DFT results

GW (G0W0 from PBE) gives gallium aluminum antimonide (GaAl2Sb3) [P3m1] ((10-10) in-plane biaxial strain of +0.8%) a computed energy gap of 0.98 eV.
HSE06@PBE predicts that SnGeSe2 [Pmc21] (uniaxially strained by -4.5% along [100], zero transverse strain) has a computed energy gap of 0.83 eV.
revPBE+D3(BJ) gives indium gallium selenide (InGa3Se4) [P3m1] (under uniaxial strain of -1.2% in the [11-20] direction) a computed energy gap of 0.65 eV.
GW (G0W0 from LDA) predicts that hexagonal diamond silicon [P63/mmc] (under uniaxial strain of +1.6% in the [0001] direction) has a computed energy gap of 1.09 eV. As measured, unstrained Si (4-layer polytype, P63/mmc) has a band gap of 1.2 eV (optical transmission).
DFT-PBE gives lanthanum lutetium aluminum oxide (LaLuAl2O6) [I-42m] a computed energy gap of 3.81 eV.
PBE0@PBE gives indium aluminum oxide (In3AlO6) [R3] (+3.6% shear, axes [1-100] and [0001]) a computed energy gap of 3.75 eV.
HSE06@PBE predicts that indium gallium oxide (InGaO3) [R-3] (8 GPa) has a computed energy gap of 3.64 eV. Experimentally, InGaO3 (β-Ga2O3 type, C2/m) at ambient pressure has a band gap of 3.3 eV (approximate).
DFT (LDA) predicts that BiScSTe2 [R3m] has a computed energy gap of 0.16 eV.
GW (G0W0 from PBE) gives tetragonal BaTiO3 [P4mm] (on the lattice of PbTiO3) a computed energy gap of 3.58 eV. Measurements on unstrained BaTiO3 (P4mm) find a band gap of 3.55 eV (polycrystal, optical band gap).
r²SCAN0 predicts that ZrSi3O8 [P2/m] has a computed energy gap of 4.05 eV.
DFT-PBEsol predicts that Pb2SSe [P4/mmm] (4 GPa) has a computed energy gap of 0.00 eV. As measured, PbS0.5Se0.5 (alloy, Fm-3m) at ambient pressure has a band gap of 0.33 eV (300 K).
DFT (LDA) gives tantalum rhenium sulfide (TaReS4) [P-6m2] (6 GPa) a computed energy gap of 0.00 eV.
GFN1-xTB (tight binding) predicts that GeSi4C5 [Imm2] has a computed energy gap of 2.05 eV.
PBEsol0 gives GeSiO4 [P2] a computed energy gap of 6.77 eV.
hybrid DFT (HSE06) gives strontium calcium tin oxide (SrCaSn2O6) [Pmma] (ordered Pmma structure with 67% unlike-atom pairs) a computed energy gap of 3.61 eV.
HSE06@PBE gives Cd8SSe7 [Pm] a computed energy gap of 1.51 eV.
SCAN gives Mn2SiTeO7 [Cm] a computed energy gap of 1.53 eV.
DFT-PBEsol predicts that hcp Ni [P63/mmc] (+3% biaxial strain in the (0001) plane, other dimensions held) has a computed energy gap of 0.00 eV. Experimentally, unstrained Ni (phase not stated) has a band gap of 0 eV (a metal, no gap).
HSE06@PBE gives Ge3N4 (germanium nitride) [I-43d] (under uniaxial strain of +2.4% in the [110] direction) a computed energy gap of 3.08 eV.
DFT-PBE gives Li4ScNbN4 [P2/m] (-3% uniaxial strain along [100]) a computed energy gap of 1.03 eV.
HSEsol predicts that Sn4S3Se5 [Cm] (+2% biaxial strain in (100), no Poisson relaxation) has a computed energy gap of 1.20 eV.
DFT-PBEsol gives the Fe-Co-Ni compound Fe6Co5Ni [Pmmm] (+4.5% shear, axes [010] and [100]) a computed energy gap of 0.00 eV.
DFT (LDA) gives the Au-In compound AuIn4 [Ccce] ((010) in-plane biaxial strain of -2%) a computed energy gap of 0.00 eV.
DFT-PBEsol gives hafnium niobium nitride (Hf3Nb5N8) [Fmm2] ((001) in-plane biaxial strain of -1.5%) a computed energy gap of 0.00 eV.